Computed values

DFT-PBE predicts that NiPb3P4 [I-42m, no. 121] (under 4 GPa pressure) has a unit-cell parameter a of 5.794 Å, a lattice parameter c of 11.66 Å, a mass per unit volume of 6.824 g/cm³, a mean NN distance of 2.341 Å and a Pb-site bond length averaged over the 4 nearest neighbours of 2.657 Å.
DFT-PBEsol predicts that GaAlSb2 [R3m] (+1% biaxial strain in the (0001) plane) has a unit-cell parameter a of 4.387 Å, a lattice parameter c of 21.16 Å, a mass per unit volume of 4.806 g/cm³, a mean NN distance of 2.663 Å, a minimum first-shell coordination distance d_min of Ga of 2.654 Å and a largest Ga–ligand distance in the first coordination shell of 2.674 Å.
DFT-PBEsol predicts that ZrTiN2 [P-6m2, no. 187] ((0001)-plane biaxial strain: -1.5%) has a unit-cell parameter a of 3.002 Å, a lattice parameter c of 5.295 Å, a mass per unit volume of 6.713 g/cm³, a mean NN distance of 2.159 Å, a minimum first-shell coordination distance d_min of Ti of 2.137 Å and a largest Ti–ligand distance in the first coordination shell of 2.137 Å.
DFT-PBEsol predicts that Sr2HfTiO6 [P4/mmm] (at 6 GPa) has a unit-cell parameter a of 5.585 Å, a lattice parameter c of 3.981 Å, a mass per unit volume of 6.654 g/cm³, a mean NN distance of 2.115 Å, a minimum first-shell coordination distance d_min of O of 1.918 Å and a largest O–ligand distance in the first coordination shell of 2.032 Å.
DFT (r2SCAN) predicts that Ba2ScTaO6 [Pmm2, no. 25] (uniaxial strain ∥ [100]: +1.5%) has a unit-cell parameter a of 4.165 Å, a lattice parameter b of 8.296 Å, a lattice parameter c of 4.111 Å, a mass per unit volume of 6.973 g/cm³, a mean NN distance of 2.163 Å and a minimum first-shell coordination distance d_min of Ba of 2.788 Å.
DFT-PBEsol gives NaAg2 [Fd-3m, no. 227] (under 2.5 GPa pressure) a unit-cell parameter a of 7.746 Å, a mass per unit volume of 6.822 g/cm³, a mean NN distance of 2.896 Å and an Ag-site bond length averaged over the 6 nearest neighbours of 2.739 Å. Measurements on NaAg2 (MgCu2 type, Fd-3m) at ambient pressure find a = 7.91 Å.
PBE+D3(BJ) predicts that WMoS3Se [P3m1, no. 156] ((0001)-plane biaxial strain: +1%) has a unit-cell parameter a of 3.211 Å, a lattice parameter c of 24.45 Å, a mass per unit volume of 6.920 g/cm³, a mean NN distance of 2.442 Å, a minimum first-shell coordination distance d_min of W of 2.420 Å and a largest W–ligand distance in the first coordination shell of 2.420 Å.
PBE+U gives Cr2SbO5 [I4_1/amd, no. 141] a unit-cell parameter a of 5.895 Å and a lattice parameter c of 12.74 Å.
DFT-PBE gives PrNi2BGe [Cmcm, no. 63] a unit-cell parameter a of 4.061 Å, a lattice parameter b of 10.99 Å and a lattice parameter c of 6.890 Å.
r2SCAN+D3(BJ) predicts that Sn2ZnO3 [Cmm2, no. 35] (under 9 GPa pressure) has a unit-cell parameter a of 5.230 Å, a lattice parameter b of 15.71 Å, a lattice parameter c of 4.136 Å, a mass per unit volume of 6.858 g/cm³, a mean NN distance of 2.046 Å and a minimum first-shell coordination distance d_min of Sn of 2.149 Å.
DFT-PBEsol gives KSc2AgO4 [C2/m, no. 12] (uniaxial strain ∥ [100]: -3%) a unit-cell parameter a of 12.08 Å, a lattice parameter b of 3.179 Å, a lattice parameter c of 5.545 Å, a mass per unit volume of 4.828 g/cm³, a mean NN distance of 2.177 Å and a minimum first-shell coordination distance d_min of Ag of 2.425 Å.
DFT-PBEsol gives β-HgS [F-43m] a unit-cell parameter a of 5.889 Å, a mass per unit volume of 7.567 g/cm³ and a mean NN distance of 2.550 Å. Experimentally, it has a = 5.852 Å (sphalerite, 298 K) and a density of 7.7 g/cm³ (black, cubic, 298 K).
DFT-PBEsol gives Mg2TiO4 [Fd-3m] (at 10 GPa) a unit-cell parameter a of 8.226 Å, a mass per unit volume of 3.830 g/cm³ and a mean NN distance of 1.879 Å. In experiments on Mg2TiO4 (Fd-3m) at ambient pressure, the density is 3.52 g/cm³ (293 K). In experiments on Mg2TiO4 (qandilite, Fd-3m) at ambient pressure, a = 8.44 Å (powder, 298 K, after cooling from 890 C, X-ray diffraction).
DFT-PBE predicts that CaMgB8 [Pmn2_1, no. 31] has a unit-cell parameter a of 4.392 Å, a lattice parameter b of 5.415 Å, a lattice parameter c of 7.924 Å, a mass per unit volume of 2.658 g/cm³ and a mean NN distance of 1.876 Å.
DFT-PBEsol gives LaTi2SbO6 [Cm, no. 8] (under 4 GPa pressure) a unit-cell parameter a of 5.671 Å, a lattice parameter b of 5.412 Å, a lattice parameter c of 7.816 Å, a mass per unit volume of 6.298 g/cm³, a mean NN distance of 2.006 Å and a minimum first-shell coordination distance d_min of Sb of 2.210 Å.
DFT-PBEsol gives TeMoO6 [P4/mmm, no. 123] a unit-cell parameter a of 3.797 Å, a lattice parameter c of 7.587 Å, a mass per unit volume of 4.852 g/cm³, a mean NN distance of 1.891 Å, a minimum first-shell coordination distance d_min of Mo of 1.879 Å and a largest Mo–ligand distance in the first coordination shell of 1.898 Å.
DFT-PBE gives TbCo3Ga2 [P6/mmm, no. 191] a unit-cell parameter a of 8.984 Å and a lattice parameter c of 3.838 Å. As measured, it has a = 8.813, c = 4.063 Å (diffraction).
DFT (r2SCAN) predicts that TiSi2O6 [C2, no. 5] has a unit-cell parameter a of 9.316 Å, a lattice parameter b of 4.914 Å, a lattice parameter c of 5.637 Å, a mass per unit volume of 2.575 g/cm³, a mean NN distance of 1.640 Å and a conventional unit-cell parameter β of 91.03 degrees.
DFT-PBEsol predicts that Zn2GeHfO6 [R3] has a unit-cell parameter a of 5.174 Å, a lattice parameter c of 13.78 Å, a mass per unit volume of 7.452 g/cm³, a mean NN distance of 1.951 Å, a minimum first-shell coordination distance d_min of Zn of 1.999 Å and a largest Zn–ligand distance in the first coordination shell of 2.242 Å.
DFT-PBEsol gives CoBi2SnO6 [R3] a unit-cell parameter a of 5.695 Å, a lattice parameter c of 13.96 Å, a mass per unit volume of 8.787 g/cm³ and a mean NN distance of 2.099 Å.
DFT (r2SCAN) gives GeC3O8 [C2] (+3% biaxial strain in the (001) plane) a unit-cell parameter a of 6.097 Å, a lattice parameter b of 6.083 Å, a lattice parameter c of 5.952 Å, a mass per unit volume of 3.560 g/cm³, a mean NN distance of 1.401 Å and a minimum first-shell coordination distance d_min of C of 1.364 Å.
DFT-PBEsol gives Ge5S2Se3 [Immm, no. 71] (under 0.5 GPa pressure) a unit-cell parameter a of 3.855 Å, a lattice parameter b of 5.461 Å, a lattice parameter c of 19.29 Å, a mass per unit volume of 5.434 g/cm³, a mean NN distance of 2.705 Å and a minimum first-shell coordination distance d_min of S of 2.671 Å.
DFT (r2SCAN) gives ZrCuSiAs-type LaMnAsO [P4/nmm, no. 129] (under 4 GPa pressure) a unit-cell parameter a of 4.068 Å, a lattice parameter c of 8.847 Å, a mass per unit volume of 6.461 g/cm³, a mean NN distance of 2.439 Å and an As-site bond length averaged over the 4 nearest neighbours of 2.514 Å. In the lab, LaMnAsO (ZrCuSiAs type tetragonal, P4/nmm) at ambient pressure shows a = 4.111, c = 9.026 Å (20 K, powder x-ray diffraction).
DFT-PBEsol predicts that GaIn6P7 [R3m, no. 160] has a unit-cell parameter a of 4.114 Å, a lattice parameter c of 70.59 Å, a mass per unit volume of 4.696 g/cm³, a mean NN distance of 2.502 Å, a minimum first-shell coordination distance d_min of In of 2.529 Å and a largest In–ligand distance in the first coordination shell of 2.552 Å.
DFT-PBE predicts that Pb3ZrTi2O9 [P4mm] (+1.5% biaxial strain in the (001) plane) has a unit-cell parameter a of 3.983 Å, a lattice parameter c of 13.33 Å, a mass per unit volume of 7.483 g/cm³, a mean NN distance of 2.048 Å, a minimum first-shell coordination distance d_min of Zr of 1.945 Å and a largest Zr–ligand distance in the first coordination shell of 2.076 Å.
DFT (r2SCAN) predicts that CuZr [Cm, no. 8] ((001)-plane biaxial strain: -0.5%) has a unit-cell parameter a of 6.533 Å, a lattice parameter b of 8.191 Å, a lattice parameter c of 5.311 Å, a mass per unit volume of 7.429 g/cm³, a mean NN distance of 2.625 Å and a minimum first-shell coordination distance d_min of Zr of 2.675 Å. Measurements on unstrained CuZr (amorphous) find a density of 7.404 g/cm³.
DFT-PBE predicts that wurtzite BN has a unit-cell parameter a of 2.555 Å, a lattice parameter c of 4.225 Å, a mass per unit volume of 3.450 g/cm³ and a mean NN distance of 1.567 Å. In the lab, it shows a = 2.55, c = 4.215 Å (wurtzite (B4), X-ray powder diffraction) and a density of 3.48 g/cm³ (wurtzite, 300 K).
DFT-PBE gives CdMgS2 [R3m, no. 160] a unit-cell parameter a of 4.115 Å, a lattice parameter c of 20.11 Å, a mass per unit volume of 3.393 g/cm³, a mean NN distance of 2.492 Å, a minimum first-shell coordination distance d_min of Cd of 2.551 Å and a largest Cd–ligand distance in the first coordination shell of 2.566 Å.
DFT-PBEsol gives Si3CGe2 [P3m1, no. 156] (under 2 GPa pressure) a unit-cell parameter a of 3.613 Å, a lattice parameter c of 9.074 Å, a mass per unit volume of 3.909 g/cm³, a mean NN distance of 2.140 Å, a minimum first-shell coordination distance d_min of Ge of 2.296 Å and a largest Ge–ligand distance in the first coordination shell of 2.371 Å.
DFT-PBEsol gives an atomically thin sheet of SnO (+4% in-plane uniaxial strain perpendicular to the shortest lattice vector) a unit-cell parameter a of 3.329 Å, a mean NN distance of 2.127 Å, a thickness excluding van der Waals radii of 2.650 Å, a minimum first-shell coordination distance d_min of Sn of 2.127 Å, a largest Sn–ligand distance in the first coordination shell of 2.154 Å and a lateral strain ε_lat (in-plane) of -0.569 %.
DFT (LDA) gives PbSi7C8 [P3m1, no. 156] (under 16 GPa pressure) a unit-cell parameter a of 3.066 Å, a lattice parameter c of 20.28 Å, a mass per unit volume of 5.028 g/cm³, a mean NN distance of 1.851 Å, a minimum first-shell coordination distance d_min of C of 1.786 Å and a largest C–ligand distance in the first coordination shell of 1.871 Å.
DFT-PBE gives cubic PbHfO3 [Pm-3m, no. 221] (under 4 GPa pressure) a unit-cell parameter a of 4.121 Å, a mass per unit volume of 10.29 g/cm³, a mean NN distance of 2.231 Å, a minimum first-shell coordination distance d_min of O of 2.061 Å, a largest O–ligand distance in the first coordination shell of 2.061 Å and a relative volume change of -2.260 %.